{"compound": "NH4GeCl3", "space_group": "Pna21", "system": "carriers: holes", "method": "HSE06 with spin-orbit coupling where it matters, averaged at 300 K, over all directions", "⟨mh*⟩ (HSE06) [mₑ]": 0.68}
{"compound": "Rb2MgZn2Si2H12", "space_group": "R-3m", "method": "DFT (r2SCAN)", "ΔHf [eV/atom]": -0.15}
{"compound": "Ta3O6N", "space_group": "Cm", "method": "hybrid DFT (HSE06)", "theoretical Eg (direct) [eV]": 3.75, "theoretical fundamental gap including spin–orbit effects [eV]": 3.37, "crystallographic density Dx [g/cm3]": 7.92, "energy above the convex hull of competing phases [meV atom⁻¹]": -5}
{"compound": "CaMgAlPN4", "space_group": "I-4", "method": "hybrid DFT (HSE06)", "theoretical Eg (direct) [eV]": 5.61}
{"compound": "ordered Cd0.5Zn0.5Se", "space_group": "P-4m2", "method": "HSE06+D3", "theoretical electronic band gap [eV]": 1.91, "observed": "Cd0.5Zn0.5Se (alloy, F-43m): band gap 2.1 eV (experimental value quoted from Adachi's 2009 compilation)"}
{"compound": "AgBiO2", "space_group": "R-3m", "method": "DFT (r2SCAN)", "total magnetic moment per atom [μB/atom]": 0.00}
{"compound": "KAgCuNbSe4", "space_group": "Ama2", "method": "r²SCAN+rVV10", "crystallographic density Dx [g/cm3]": 4.75, "energy above the convex hull of competing phases [meV atom⁻¹]": 8, "cohesive energy (E_coh) [eV/atom]": 4.00}
{"compound": "Ba4Ge3O10", "space_group": "C2", "method": "DFT (r2SCAN)", "surface energy weighted by Wulff facet area fractions [J m⁻²]": 0.59, "elongation of the Wulff polyhedron": 1.1}
{"compound": "Ca7CuZn8O16", "space_group": "P2_1", "method": "r²SCANh", "crystallographic density Dx [g/cm3]": 5.02, "energy above the convex hull of competing phases [meV atom⁻¹]": 60}
{"compound": "tetragonal WSi2", "space_group": "I4/mmm", "method": "DFT (r2SCAN)", "crystallographic density Dx [g/cm3]": 9.90, "cohesive energy (E_coh) [eV/atom]": 6.08, "density of states at the Fermi energy [per eV per atom]": 0.064, "observed": "density 9.8 g/cm³"}
{"compound": "LiTmHfSe4", "space_group": "P4_122", "method": "r²SCAN+rVV10", "crystallographic density Dx [g/cm3]": 6.34, "energy above the convex hull of competing phases [meV atom⁻¹]": 15}
{"compound": "orthorhombic distrontium silicate", "method": "DFT (r2SCAN)", "ΔHf [eV/atom]": -3.29, "observed": "formation enthalpy -2305 kJ/mol (orthorhombic, 298 K)"}